Calculated properties

In experiments on BiSBr (Pnma), a = 8.155, b = 4.064, c = 9.86 Å (powder X-ray diffraction, on the paper's own axes). demicheleite-(Br) (BiSBr) was studied in MS2, where its lattice constant a equals 8.227 Å, its lattice constant b equals 4.034 Å and its lattice constant c equals 10.253 Å.

As measured, Bi2 Cl8 Hg3 S2 (C2/m) has a band gap of 3.26 eV (optical measurement). Within HSE06 with spin-orbit coupling, Bi2 Cl8 Hg3 S2 (space group C2/m) (structure from r2SCAN with the rVV10 vdW correction) is found to have a computed band gap of 3.37 eV.

Experimentally, WSe2 (P63/mmc) has a = 3.282, c = 12.937 Å (2H). 2H-WSe2 (space group P63/mmc) was studied in PBE0, where its lattice constant a equals 3.286 Å and its lattice constant c equals 14.768 Å.

Within optB88-vdW, awaruite (FeNi3) is found to have an energy of formation of -0.09 eV/atom.

In experiments on B1 Fe2 O12 P3 (P63/m), the volume is 11.52 Å³/atom (293 K, diffraction). Within r²SCAN+D4, B1 Fe2 O12 P3 (space group P6_3/m) is found to have a volume of 11.4 Å³/atom.

Within revTPSS, A15 Nb3Ge (space group Pm-3n) is found to have a net moment of 0.00 μB/atom.

Experiment gives Pt2Si (I4/mmm) a = 3.93, c = 5.92 Å (ZrH2 type). Pt2Si (space group I4/mmm) was studied in PBE0, where its lattice constant a equals 3.949 Å and its lattice constant c equals 5.886 Å.

Within revPBE, Hf1 In1 Pd2 (space group Fm-3m) is found to have a net moment of 0.00 μB/atom.

Within PBE0, La4FeSb2Se10 (space group Pbcm) (on the r2SCAN+rVV10 structure) is found to have a computed band gap of 2.41 eV.

Experimentally, Ge3 Ru2 (P-4c2) has a = 5.709 Å (tetragonal Ru2Si3 type, x-ray diffraction). Within LAK, Ge3 Ru2 (space group P-4c2) is found to have a lattice constant a of 5.806 Å and a lattice constant c of 9.355 Å.

As1 Cu4 K1 S4 (space group P2_1) was studied in r²SCAN+rVV10, where its cohesive energy equals 3.75 eV per atom.

Gd1 In3 (space group Pm-3m) was studied in r²SCAN, where its cohesive energy equals 3.33 eV per atom.

C4 Hg1 K2 N4 (space group Fd-3m) was studied in r²SCAN+rVV10, where its isotropic shear modulus equals 2.02 GPa, its isotropic Young's modulus equals 5.86 GPa, its isotropic Poisson's ratio equals 0.448, its elastic constant C11 equals 23.2 GPa, its elastic constant C12 equals 16.7 GPa and its elastic constant C13 equals 16.7 GPa.

When MnF2 (P42/mnm) is measured, the shear modulus is 29.99 GPa (rutile, 293 K, Hill average of single-crystal constants, pulse ultrasonic), the Poisson's ratio is 0.343 (rutile, 298 K, Hill average from single-crystal elastic constants, resonance), the C11 is 103 GPa (rutile, single crystal, ultrasonic light diffraction), the C12 is 79.7 GPa (295 K, average of earlier room-temperature measurements) and the C13 is 72.6 GPa (single crystal, 200 K, ultrasonic velocity). rutile MnF2 was studied in PBE+U, where its isotropic shear modulus equals 27.9 GPa, its isotropic Young's modulus equals 74.9 GPa, its isotropic Poisson's ratio equals 0.342, its elastic constant C11 equals 91.6 GPa, its elastic constant C12 equals 70.1 GPa and its elastic constant C13 equals 63.2 GPa.

Within PBE0, antifluorite Na2Se (structure from r2SCAN with the rVV10 vdW correction) is found to have a computed least direct gap of 3.69 eV.

Within PBE+D3, rock-salt CaSe is found to have an isotropic shear modulus of 35.8 GPa, an isotropic Young's modulus of 87.6 GPa, an isotropic Poisson's ratio of 0.223, an elastic constant C11 of 124 GPa, an elastic constant C12 of 17.2 GPa and an elastic constant C13 of 17.2 GPa.